Computed values

Within optB88-vdW, rhombohedral HfTaC2 [R-3m] is found to have an atomic volume of 11.8 Å³ per atom. Within PBEsol, monoclinic WVO4 [Pc] is found to have an atomic volume of 10.4 Å³ per atom. anhydrite II (CaSO4) (-4.5% isotropic strain within the (010) plane) was studied in LDA, where its atomic volume equals 11.4 Å³ per atom. In the lab, unstrained CaSO4 (Cmcm) shows a volume of 12.72 Å³/atom (diffraction). Within PET-MAD-S 1.6 (machine-learned potential), trigonal InAlPSb [P3m1] (-2% isotropic strain within the (11-20) plane) is found to have an atomic volume of 26.6 Å³ per atom. Within LAK, rock-salt TiC [Fm-3m] is found to have an atomic volume of 10.3 Å³ per atom. As measured, it has a volume of 10.13 Å³/atom (diffraction). Within PBEsol, hexagonal MgS [P63mc] (-2% isotropic strain within the (0001) plane) is found to have an atomic volume of 22.0 Å³ per atom. When unstrained MgS (Fm-3m) is measured, the volume is 17.61 Å³/atom (diffraction). fluorite-type Si2Ni was studied in RPBE, where its atomic volume equals 13.7 Å³ per atom. When Si2Ni (Fm-3m) is measured, the volume is 13.17 Å³/atom (diffraction). Within PET-MAD-S 1.6 (machine-learned potential), tetragonal Cs2SnGeCl6 [P4/mmm] is found to have an atomic volume of 32.1 Å³ per atom.